{"compound": "SnO2", "space_group": "P3221", "system": "(0001) surface, 8.5 Å film", "measured": "bulk SnO2 (rutile, P42/mnm): band gap = 3.5 eV", "method": "GGA-PBE", "computed lowest direct band-gap energy E_dir [eV]": 1.869}
{"compound": "monoclinic AlNbO₄", "system": "(100) slab, 5.8 Å thick", "method": "GGA-PBE", "computed lowest direct band-gap energy E_dir [eV]": 3.835}
{"compound": "KMgAs (potassium magnesium arsenide)", "space_group": "P4/nmm", "system": "(100) slab, 4.6 Å thick", "method": "HSE06@PBE", "computed lowest direct band-gap energy E_dir [eV]": 1.610}
{"compound": "HfSn₂SSe₅", "space_group": "Cm", "method": "HSE06@PBE", "computed lowest direct band-gap energy E_dir [eV]": 1.256}
{"compound": "CuGaSSe", "space_group": "Cc", "system": "(010) slab, 7.7 Å thick", "measured": "bulk CuGaSSe (I-42d): optical gap = 1.92 eV (absorption)", "method": "GGA-PBE", "computed lowest direct band-gap energy E_dir [eV]": 1.320}
{"compound": "ScInO₃ (scandium indium oxide)", "space_group": "R-3", "system": "(0001) slab, 4.8 Å thick", "method": "HSEsol", "computed lowest direct band-gap energy E_dir [eV]": 3.546}
{"compound": "PbTe (lead telluride)", "space_group": "Fm-3m", "system": "(110) slab, 9.0 Å thick", "measured": "bulk PbTe (rocksalt, Fm-3m): smallest direct gap = 0.32 eV (300 K)", "method": "HSE", "computed lowest direct band-gap energy E_dir [eV]": 1.377}
{"compound": "GeO₂", "system": "(001) slab, ≈11 Å thick, O → S substitution at the outermost O sites", "method": "PBE0@PBE", "computed lowest direct band-gap energy E_dir [eV]": 3.558}
{"compound": "wurtzite ZnO", "system": "(10-10) slab, 11.4 Å thick", "measured": "bulk ZnO (P63mc): band gap = 3.25 eV (direct)", "method": "HSE06@PBE", "computed lowest direct band-gap energy E_dir [eV]": 2.501}
{"compound": "MgV₂O₆ (magnesium vanadium oxide)", "space_group": "C2/m", "system": "(010) slab, 6.9 Å thick", "method": "BLYP", "computed lowest direct band-gap energy E_dir [eV]": 2.858}
{"compound": "SiGe", "space_group": "Cm", "system": "(010) surface, 3.9 Å film, hydrogen-capped", "method": "PBE0@PBE", "computed lowest direct band-gap energy E_dir [eV]": 3.490}
{"compound": "W2S3Se", "space_group": "P2/m", "system": "sheet, 1 layer", "method": "PBE0@PBE", "computed lowest direct band-gap energy E_dir [eV]": 3.057}
{"compound": "GaAl₂As₃ (gallium aluminum arsenide)", "space_group": "I-4m2", "system": "(100) slab, 6.0 Å thick", "method": "HSE", "computed lowest direct band-gap energy E_dir [eV]": 1.248}
{"compound": "SnZnSi₂O₆", "space_group": "C2/c", "system": "(001) slab, 7.7 Å thick", "method": "PBE0@PBE", "computed lowest direct band-gap energy E_dir [eV]": 5.031}
{"compound": "alpha-GeSe", "space_group": "Pnma", "measured": "smallest direct gap = 1.15 eV (single crystal, room-temperature absorption)", "method": "HSE06@PBE", "computed lowest direct band-gap energy E_dir [eV]": 1.363}
{"compound": "LaTaO₄ (lanthanum tantalum oxide)", "space_group": "Cmc2₁", "system": "(010) slab, 7.5 Å thick", "method": "GGA-PBE", "computed lowest direct band-gap energy E_dir [eV]": 3.255}
{"compound": "tetradymite-type Bi₂Se₂Te", "measured": "Bi2Se2Te (alloy, R-3m): band gap = 0.25 eV (ARPES at 10-80 K)", "method": "GGA-PBE", "computed lowest direct band-gap energy E_dir [eV]": 0.531}
{"compound": "monoclinic GaAlO₃", "space_group": "C2/m", "system": "(100) slab, 17.5 Å thick", "measured": "GaAlO3 (alloy, R-3c): band gap = 6.45 eV (film, XPS energy-loss onset)", "method": "LDA", "computed lowest direct band-gap energy E_dir [eV]": 3.103}
{"compound": "Ga3PAs2", "space_group": "P63mc", "system": "(10-10) surface, 3.4 Å film", "method": "HSE06@PBE", "computed lowest direct band-gap energy E_dir [eV]": 2.632}
{"compound": "wurtzite CdTe", "measured": "CdTe (P63mc): band gap = 1.47 eV (film, UV-Vis absorption)", "method": "HSE06@PBE", "computed lowest direct band-gap energy E_dir [eV]": 1.499}
{"compound": "GaSe", "space_group": "P-6m2", "system": "sheet, 1 layer", "measured": "bulk GaSe (2H epsilon layered hexagonal, P-6m2): smallest direct gap = 2.02 eV (300 K, optical absorption)", "method": "PBEsol+D3(BJ)", "computed lowest direct band-gap energy E_dir [eV]": 2.073}
{"compound": "α-ZnCl₂", "system": "(110) slab, 5.8 Å thick", "method": "GLLB-SC", "computed lowest direct band-gap energy E_dir [eV]": 7.258}
{"compound": "ordered Mg₀.₅Zn₀.₅O", "space_group": "R-3m", "system": "(11-20) slab, 9.0 Å thick", "measured": "Mg0.5Zn0.5O (alloy, P63mc): band gap = 4.5 eV (film)", "method": "HSE06@PBE", "computed lowest direct band-gap energy E_dir [eV]": 2.871}
{"compound": "ZrSiO₄", "system": "(001) slab, ≈8 Å thick, O → Se substitution at the outermost O sites", "method": "HSE06@PBE", "computed lowest direct band-gap energy E_dir [eV]": 1.782}
{"compound": "ordered GaTe₀.₂₅Se₀.₂₅S₀.₅", "space_group": "Cm", "method": "r²SCAN+D3(BJ)", "computed lowest direct band-gap energy E_dir [eV]": 1.413}
{"compound": "wurtzite AlP", "space_group": "P6₃mc", "system": "(10-10) slab, 16.7 Å thick", "measured": "bulk AlP (zincblende, F-43m): smallest direct gap = 3.63 eV (at zone centre, extrapolated to 0 K)", "method": "LDA", "computed lowest direct band-gap energy E_dir [eV]": 1.793}
{"compound": "3R-MoSe₂", "measured": "MoSe2 (P63/mmc): smallest direct gap = 1.47 eV (single crystal, optical absorption)", "method": "r²SCAN+rVV10", "computed lowest direct band-gap energy E_dir [eV]": 1.645}
{"compound": "rock salt SnSe", "system": "(001) slab, 12.1 Å thick", "measured": "bulk SnSe (Pnma): smallest direct gap = 1.3 eV (bulk)", "method": "HSE", "computed lowest direct band-gap energy E_dir [eV]": 0.845}
{"compound": "tetragonal SrHfO₃", "space_group": "I4/mcm", "measured": "SrHfO3 (Pnma): band gap = 6.1 eV (film, spectroscopic ellipsometry)", "method": "GGA-PBE", "computed lowest direct band-gap energy E_dir [eV]": 4.125}
{"compound": "PbSn₄Se₅ (lead tin selenide)", "space_group": "I4/mmm", "system": "(100) slab, 4.2 Å thick", "method": "r²SCAN", "computed lowest direct band-gap energy E_dir [eV]": 1.594}
{"compound": "1T-SnSSe", "system": "atomically thin sheet, 4 layers thick", "method": "PBE0@PBE", "computed lowest direct band-gap energy E_dir [eV]": 2.184}
{"compound": "beta-PtI₂", "space_group": "P2₁/c", "system": "(001) slab, 13.4 Å thick", "method": "GGA-PBEsol", "computed lowest direct band-gap energy E_dir [eV]": 0.701}